First-principles data

crystal & symmetry & case & functional & remark & result & experiment \\
\hline
Nb6TeS & Pm-3 & - & hybrid DFT (HSE06) & - & enthalpy of formation -0.2 eV atom⁻¹ & - \\
Ba2ZnSn & Fm-3m, cubic & (110) face, 11.6 Å thick film & DFT (r2SCAN) & doubtful: it includes the strain energy of another functional's geometry & surface formation energy 0.5 J/m^2 & - \\
Rh2NiAl & Fm-3m, cubic & nickel-site gold, 1 of 8 replaced & DFT (PBEsol) & - & ΔE_sub 0.7 eV & - \\
NaCl-type NpN & - & neptunium-site hafnium, 1 of 16 replaced & MACE-MPA-0 (machine-learned potential) & - & ΔE_sub -1.4 eV & - \\
Ru & - & lutetium on a lattice site, 1 of 36 replaced & AM05 & - & density of states within about 0.4 eV of the Fermi energy 0.847 states/eV per atom & - \\
CaPdRuGe2 & I-4m2, tetragonal & palladium-site copper, 1 of 5 replaced & hybrid DFT (HSE06) & - & density of states within about 0.4 eV of the Fermi energy 0.303 states/eV per atom & - \\
Pd3In & Pm-3m, cubic & - & HSE12s & - & calculated bandgap energy 0.0 eV & - \\
Ti4Co7Ge3Si3 & R3m, rhombohedral & neutral germanium antisite on the cobalt site (6-fold site), supercell size: 34 atoms, reference: pure elements & MACE-MPA-0 (machine-learned potential) & - & defect formation enthalpy ΔHf 3.7 eV & - \\
L21 NbRu2Al & - & aluminum-site cadmium, 1 of 8 replaced & DFT (PBEsol) & - & ΔE_sub 2.4 eV & - \\
La2H2Cl3I & P3m1, trigonal & - & TASK & - & calculated maximum gap around the Fermi energy 4.247 eV; calculated gap between the highest occupied and lowest unoccupied levels 4.247 eV & - \\
Ca2Zn7In & C222, orthorhombic & - & r2SCAN+D3(BJ) & - & density of states within about 0.4 eV of the Fermi energy 0.398 states/eV per atom & - \\
Mn3Fe3Ni4 & P4/mmm, tetragonal & - & DFT (PBEsol) & doubtful & elastic constant C13 164.5 GPa; elastic constant C33 361.5 GPa; elastic constant C44 169.5 GPa; maximum spin magnetic moment on a single atom 2.497 Bohr magnetons; Poisson's ratio νH in the Hill approximation 0.262; longitudinal acoustic velocity (polycrystalline average) 6.610 km/s & - \\
BaSr2Pb2Nb4O15 & P3m1 & - & r2SCANh & doubtful: it includes the strain energy of another functional's geometry & ΔH_mix relative to Ba3Pb2Nb4O15 (P3m1) and Sr3Pb2Nb4O15 (P3m1) -3.935 meV atom⁻¹ & - \\
ZnHgSeTe & C2 & - & DFT (r2SCAN) & - & atomic volume 29 A^3/atom & - \\
PdNiSn4 & P4/mmm, tetragonal & (101) face, 3.7 Å thick film & hybrid DFT (HSE06) & doubtful: it includes the strain energy of another functional's geometry & surface formation energy 0.7 J/m^2 & - \\
MgZrZn2 & P4/mmm, tetragonal & (110) face, 6.5 Å thick film & DFT (LDA) & - & density of states within about 0.2 eV of the Fermi energy 0.762 states/eV per atom & - \\
TaW3S2Se6 & P-6m2 & As substituting for Se (site 1 of 3), 1 in 18 & DFT (r2SCAN) & - & density of states within about 0.4 eV of the Fermi energy 0.183 states/eV per atom & - \\
Ca3Pt2Ni7 & R-3m & neutral Ni-on-Pt antisite, 36-atom cell & DFT (PBEsol) & - & average outward movement of the atoms coordinating the defect site -0.048 Å; maximum host-atom displacement Δr_max 0.059 Å & - \\
Zn2Cr3GaSe8 & R-3m, rhombohedral & neutral vacant chromium site, calculated in a cell of 28 atoms & DFT (PBEsol) & not the ground state; doubtful: the moment doesn't fit the electron count, so bands are partly filled on this k-mesh & net spin magnetization integrated over the cell 12.7 Bohr magnetons; maximum spin magnetic moment on a single atom 2.834 Bohr magnetons & - \\
Nb6SnS8 & P-3, trigonal & - & DFT (PBEsol) & - & cell parameter a 9.469 Å; cell length c 3.356 Å & - \\
Pt3In2 & P6_3/mmc, hexagonal & platinum-site germanium, 1 of 24 replaced & r2SCAN+D3(BJ) & - & density of states within about 0.4 eV of the Fermi energy 0.265 states/eV per atom & - \\
Sb2STe2 & P-1 & neutral S-on-Sb antisite (next to 2 S and 4 Te), 30-atom cell, from the pure elements & MS0 & doubtful: it includes the strain energy of another functional's geometry & defect formation enthalpy ΔHf 1.1 eV & - \\
PdAu2Sn6 & - & slab cut parallel to the (100) plane, thickness t ≈ 10 Å (ordered-cell indices), In substitution at the outermost Sn sites & DFT (LDA) & - & vacuum work function 4.3 eV & - \\
Y2Pd5Ag & I4/mmm, tetragonal & neutral yttrium antisite on the palladium site (next to 8 Pd and 4 Y), calculated in a cell of 32 atoms & DFT (r2SCAN) & - & density of states within about 0.4 eV of the Fermi energy 0.276 states/eV per atom & - \\
Mn2AlO6 & - & slab cut parallel to the (10-10) plane, thickness t ≈ 8 Å (ordered-cell indices), Zn substitution at the outermost Mn sites & DFT (LDA) & doubtful: the run may have ended in a false, metastable or unconverged electronic or spin state & vacuum work function 6.7 eV & - \\
GeRhTe3 & - & neutral germanium antisite on the tellurium site in a sheet, calculated in a cell of 30 atoms & DFT (PBEsol) & - & calculated maximum gap around the Fermi energy 0.293 eV; calculated gap between the highest occupied and lowest unoccupied levels 0.293 eV & - \\
YZrSe3 & P2_1/m, monoclinic & (010) face, 5.7 Å thick film & v2-sregTM & - & vacuum work function 4.3 eV & - \\
Pd3In7 & Im-3m, cubic & palladium-site arsenic, 1 of 12 replaced & optPBE-vdW & doubtful & density of states within about 0.4 eV of the Fermi energy 0.273 states/eV per atom & - \\
Ag3CuIn8 & P422, tetragonal & neutral native silver interstitial, supercell size: 24 atoms, reference: pure elements & N12 & doubtful: it includes the strain energy of another functional's geometry & defect formation enthalpy ΔHf 1.0 eV & - \\
Nb5W2 & I4/mmm, tetragonal & (100) face, 8.0 Å thick film & DFT (PBEsol) & - & calculated bandgap energy 0.0 eV & - \\
Nb3Mo3CoAl & R3 & neutral N interstitial, 32-atom cell & DFT (r2SCAN) & - & density of states within about 0.4 eV of the Fermi energy 0.783 states/eV per atom; spin polarization around the Fermi energy 3.91 %; net spin magnetization integrated over the cell 7.74 Bohr magnetons; maximum spin magnetic moment on a single atom 1.694 Bohr magnetons & - \\
alpha-Np & - & - & PET-OMat-S (machine-learned potential) & - & atomic volume 18 A^3/atom & volume 19.22 Å³/atom (diffraction) \\